{"compound": "CoAl2", "space_group": "I4/mmm", "method": "GGA-PBEsol", "electronic density of states near the Fermi level (within about 0.2 eV) [states/eV per atom]": 0.490, "⟨vF⟩ [10⁵ m/s]": 3.228}
{"compound": "WTiMo2S8", "space_group": "No. 187", "method": "GFN1-xTB (tight binding)", "remark": "doubtful: it relaxed to a cell whose proportions differ from the given one's by over 8%", "atomic volume [Å3/atom]": 17.4}
{"compound": "4H-carborundum", "system": "+1% uniaxial strain along [0001]", "observed": "unstrained SiC (R3m): volume = 10.33 Å³/atom (diffraction)", "method": "PET-OMat-S (machine-learned potential)", "atomic volume [Å3/atom]": 10.6}
{"compound": "delta-titanium dihydride", "method": "GGA-PBE", "remark": "doubtful: the cell is unstable against strain in DFT", "elastic stiffness c11 [GPa]": 122.4, "elastic stiffness c12 [GPa]": 154.4, "elastic stiffness c44 [GPa]": -15.89}